{"formula": "NiCu2Zn", "sg": "P4/mmm", "xc": "DFT-PBEsol", "volume [Å³/atom]": 11.4, "experiment": "volume = 12.01 Å³/atom (diffraction)"}
{"formula": "orthorhombic Sn2MnO4 (tin manganese oxide)", "sg": "Fmmm, orthorhombic", "xc": "DFT-PBEsol", "volume [Å³/atom]": 12.4}
{"formula": "monoclinic HfWO5 (hafnium tungsten oxide)", "sg": "Pm, monoclinic", "case": "+3% (100) biaxial strain", "xc": "DFT-PBE", "volume [Å³/atom]": 14.6}
{"formula": "TaNbO4", "sg": "Cmmm", "xc": "DFT-PBEsol", "volume [Å³/atom]": 11.7}
{"formula": "cubic CdAl intermetallic", "sg": "Fd-3m, cubic", "xc": "DFT-PBEsol", "volume [Å³/atom]": 19.8}
{"formula": "Mg2Zn3O5", "sg": "R3m", "case": "-0.75% biaxial strain in the (11-20) plane", "xc": "PET-MAD-S 1.6 (machine-learned potential)", "volume [Å³/atom]": 11.7}
{"formula": "Fe2Co3Ni3", "sg": "Pmmm", "xc": "DFT-PBE", "volume [Å³/atom]": 11.1}
{"formula": "cubic CsSnBr3", "sg": "Pm-3m, cubic", "xc": "DFT-PBE", "volume [Å³/atom]": 41.2}
{"formula": "cubic Laves phase ScFe2", "xc": "DFT-PBEsol", "volume [Å³/atom]": 13.3, "experiment": "volume = 14.53 Å³/atom (diffraction)"}
{"formula": "orthorhombic SrCu2O3 (strontium copper oxide)", "sg": "Cmmm, orthorhombic", "case": "-1% (001) biaxial strain", "xc": "DFT-PBE", "volume [Å³/atom]": 13.5}
{"formula": "cubic Cs2GeI6", "sg": "Fm-3m, cubic", "xc": "MACE-MPA-0+D3(BJ) (machine-learned potential)", "volume [Å³/atom]": 41.5}
{"formula": "Sn2Ge5Si", "sg": "Ama2", "xc": "SevenNet-l3i5+D3(BJ) (machine-learned potential)", "volume [Å³/atom]": 24.9}
{"formula": "hexagonal diamond Si", "sg": "P6_3/mmc, hexagonal", "xc": "DFT-PBEsol", "volume [Å³/atom]": 20.1, "experiment": "Si (Fd-3m): volume = 20.02 Å³/atom (298 K, diffraction)"}
{"formula": "trigonal PbSiGe2", "sg": "P3m1, trigonal", "case": "-0.8% uniaxial strain parallel to [1-100]", "xc": "DFT-PBEsol", "volume [Å³/atom]": 25.9}
{"formula": "HgCd3S2Se2", "sg": "P3m1", "case": "+1% biaxial strain in the (0001) plane", "xc": "SevenNet-l3i5+D3(BJ) (machine-learned potential)", "volume [Å³/atom]": 27.5}
{"formula": "cubic K2SeBr6", "sg": "Fm-3m, cubic", "case": "-2% uniaxial strain parallel to [110]", "xc": "MACE-MPA-0+D3(BJ) (machine-learned potential)", "volume [Å³/atom]": 31.9, "experiment": "unstrained K2SeBr6 (Fm-3m): volume = 30.91 Å³/atom (diffraction)"}